DFT results

formula, space group, system, lab value, method, remark, calculated optical gap [eV]
spinel tin nitride, "Fd-3m, No. 227", r2SCAN-optimized structure, "band gap 1.6 eV (γ, spinel, direct, approximate)", "r²SCAN with independent particles and HSE06's gap, where absorption reaches 1 per μm", -, 2.26
WCaSr2O6, "P21/c, No. 14", r2SCAN-optimized structure, "optical gap 3.6 eV (at room temperature, from the onset of optical absorption)", "G0W0 and the Bethe-Salpeter equation, for the lowest exciton, which may be dark or indirect", -, 3.99
AgPdI3O9, "P-1, No. 2", r2SCAN-optimized structure, -, "r²SCAN with independent particles and HSE06's gap, where absorption reaches 1 per μm", "by direct transitions alone, 0.06 eV above the indirect gap", 3.37
SnBa2CsS4Cl, "P21/c, No. 14", lattice parameters and atomic positions from r2SCAN+rVV10, "SnBa2CsS4Cl (α, monoclinic): band gap 2.6 eV", "r²SCAN+rVV10 with independent particles and HSE06's gap, where absorption reaches 1 per μm", -, 3.78
Tl2CdSnSe4, I-42m, on the r2SCAN+rVV10 structure, band gap 1.39 eV (optical), "r²SCAN+rVV10 with independent particles and HSE06's gap, where absorption reaches 1 per μm", -, 2.12
zinc blende magnesium sulfide, -, r2SCAN-optimized structure, -, "G0W0 and the Bethe-Salpeter equation, for the lowest exciton, which may be dark or indirect", -, 5.27
cubic aluminum arsenide, -, r2SCAN-optimized structure, "band gap 2.16 eV (cubic, indirect)", "r²SCAN with independent particles and r²SCAN's gap, where absorption reaches 1 per μm", "by direct transitions alone, 0.87 eV above the indirect gap", 2.68
In2Zn3S6, "P3m1, No. 156", lattice parameters and atomic positions from r2SCAN+rVV10, "optical gap 2.74 eV (extrapolated as for an indirect gap, at room temperature, by diffuse reflectance, on a powder)", "r²SCAN+rVV10 with independent particles and HSE06's gap, where absorption reaches 1 per μm", -, 0.83
chalcopyrite copper gallium telluride, "I-42d, No. 122", lattice parameters and atomic positions from r2SCAN+rVV10, band gap 1.23 eV (chalcopyrite), "r²SCAN+rVV10 with independent particles and HSE06's gap, where absorption reaches 1 per μm", -, 1.45